DFT results

At the hybrid DFT (HSE06) level, alpha-P$_3$N$_5$ (C2/c) shows an atomic volume of 12.3 Å³/atom. Experimentally, P3N5 (Imm2) has a volume of 9.25 Å³/atom (diffraction).